Calculations on ordered Ge0.75Si0.25 (R3m, No. 160) with PET-OMAD-S (machine-learned potential) yield a volume per atom of 22 Å³/atom.
With r²SCAN, we obtain for Au5Sn (R32, No. 155) (+1.6% equibiaxial strain in (10-10)) a volume per atom of 19 Å³/atom. As measured, unstrained Au5Sn (R32) has a volume of 17.88 Å³/atom (diffraction).
Calculations on ordered Mg0.5Hg0.25Zn0.25Se (P4mm, No. 99) with MACE-MPA-0 (machine-learned potential) (remark: doubtful: it relaxed to a cell whose proportions differ from the given one's by over 8%) yield a volume per atom of 23 Å³/atom.
Calculations on CaCd2Sb2 (P-3m1, No. 164) with PBEsol yield a volume per atom of 28 Å³/atom. Measurements on CaCd2Sb2 (P-3m1) find a volume of 28.44 Å³/atom (diffraction).
Calculations on α-ZrNI with PBE+D3(BJ) yield a volume per atom of 24 Å³/atom.
With PET-MAD-S 1.6 (machine-learned potential), we obtain for NaLi2F3 (P2/m, No. 10) (-0.5% equibiaxial strain in (010)) a volume per atom of 10 Å³/atom.
Calculations on ordered GaTe0.5Se0.5 (R3m, No. 160) (under 3 GPa pressure) with PBEsol+D3 yield a volume per atom of 25 Å³/atom.
Calculations on Hf2ZrSiO8 (Cm) with MACE-MPA-0 (machine-learned potential) yield a volume per atom of 14 Å³/atom.
With PBEsol, we obtain for Fe3Sn (Fm-3m) a volume per atom of 13 Å³/atom. Measurements on Fe3Sn (P63/mmc) find a volume of 13.98 Å³/atom (diffraction).
Calculations on Fe3CoNi (Fmm2, No. 42) with PBEsol yield a volume per atom of 11 Å³/atom.
Calculations on Ti3V2C2N3 (R3m, No. 160) with LDA yield a volume per atom of 9 Å³/atom.
Calculations on VTa2C3 (P-3m1, No. 164) with rev-vdW-DF2 yield a volume per atom of 10 Å³/atom.
With PBEsol, we obtain for Ga2AlN3 (P3m1) a volume per atom of 11 Å³/atom.
With LDA, we obtain for Ag5CuSn2 (Pm, No. 6) (ε_[001] = -0.5%, uniaxial) a volume per atom of 17 Å³/atom.
With PET-OMAD-S (machine-learned potential), we obtain for VW3 (Cmmm, No. 65) a volume per atom of 15 Å³/atom.
With PBE, we obtain for ordered CrP0.5As0.5 (P-6m2, No. 187) (under 6 GPa pressure) a volume per atom of 14 Å³/atom.